Calculated properties

## Zr4Co3NiSi4 (I-42m), +1.5% biaxial strain in the (001) plane, other dimensions held
r2SCAN results
total magnetic moment per atom: 0.25 μB/atom

## La2AsSb (Fd-3m)
PET-OMAD-S (machine-learned potential) results
bulk modulus B0: 70 GPa

## TiCu₂Al (No. 225)
r2SCAN results
unit-cell parameter a: 5.983 angstrom
crystal density: 6.262 g/cm³
⟨dNN⟩: 2.591 angstrom
minimum first-shell distance around Ti: 2.591 angstrom
distance from titanium to the furthest atom in its first coordination sphere: 2.591 angstrom
observed: a = 6.024 Å (diffraction)

## Hf₈NiGe₃ (No. 89), applied [100]–[001] shear of +3%
r2SCAN results
density of states within about 0.4 eV of the Fermi energy: 0.741 states/eV per atom
total energy per atom referenced to zero strain: 4.262 meV per atom
shear stress component: 2.479 GPa

## Cr2NiAg (P4/mmm)
HSE06 results
calculated bandgap energy: 0.00 eV

## Y₅Ge₂O₁₂ (No. 12), uniaxially strained by -3.6% along [100]
MACE-MPA-0 (machine-learned potential) results
total energy per atom referenced to zero strain: 9.700 meV per atom
axial stress under uniaxial loading (tensile positive): -6.434 GPa

## Ba₂Y₂Sn₂O (No. 139)
HSE06 results
calculated bandgap energy: 0.00 eV

## MgLuCu₂ (No. 225)
HSE06 results
density of states within about 0.2 eV of the Fermi energy: 0.600 states/eV per atom
mean Fermi speed: 6.361 10⁵ m/s

## Fe4CoNi15 (P4/mmm), -1% uniaxial strain along [110]
MEAM (force field) results
total energy per atom referenced to zero strain: 0.909 meV per atom
axial stress under uniaxial loading (tensile positive): -2.658 GPa

## TiTa₄Co₅ (No. 123)
vdW-DF3-opt2 results
density of states within about 0.2 eV of the Fermi energy: 0.970 states/eV per atom

## MnNi₂Zn (No. 166)
PBEsol results
remark: not the ground state
heat of formation: -0.12 eV per atom

## Rb2PuO2Cl4 (C2/m), +1.6% biaxial strain in the (001) plane
PBEsol+U results
total magnetic moment per atom: 0.22 μB/atom

## Tl₂MnSnTe₄ (No. 121)
HSE06 results
highest spin moment of any atom: 4.482 μB

## SrAl₆ (No. 123)
rMS-RPBEl results
density of states within about 0.2 eV of the Fermi energy: 0.312 states/eV per atom

## Mg3CdF8 (Cmmm), +1.5% biaxial strain in the (100) plane
r2SCAN results
remark: doubtful
directionally averaged hole effective mass (harmonic mean): 1.626 mₑ

## cubic niobium-tin, (110)-plane biaxial strain: -2%
r2SCAN results
remark: doubtful: the cells may differ in a second way, such as a distortion that only some of them made, so their differences needn't come from the stated change
density of states within about 0.2 eV of the Fermi energy: 1.150 states/eV per atom

## Pt3In (I4/mmm), +0.8% uniaxial strain along [110]
HSE06 results
calculated bandgap energy: 0.00 eV
observed: unstrained Pt3In (Cu3Au type, Pm-3m): band gap = 0 eV (a metal, no gap)

## L12-ordered AgCu₃
PBEsol results
average volume per atom: 12.8 Å3/atom

## MnAl₂TiO₆ (No. 146)
PBEsol+SOC results
remark: not the ground state
total magnetic moment per atom: 0.50 μB/atom

## BaIrSiO₆ (No. 149), applied [0001]–[11-20] shear of +2.25%
rev-vdW-DF2 results
calculated bandgap energy: 0.00 eV

## mercury tungstate (No. 88)
r2SCAN results
remark: without LO-TO splitting
ω_max(Γ): 896 1/cm
observed: HgWO4 (C2/c): highest zone-centre phonon = 924 cm⁻¹ (powder, Raman scattering at ambient pressure)

## RbNa₂MnO₄ (No. 82)
PBEsol+SOC results
highest spin moment of any atom: 1.578 μB
maximum on-site orbital magnetic moment (absolute value): 0.034 μB

## MnO₃Cl (No. 36), external pressure of 2 GPa
HSE06+D3 results
calculated Eg (direct): 3.031 eV

## rocksalt rubidium fluoride (No. 225), uniaxially strained by -1% along [001]
vdW-DF-C09 results
average volume per atom: 21.6 Å3/atom
observed: unstrained RbF (Fm-3m): volume = 22.43 Å³/atom (diffraction)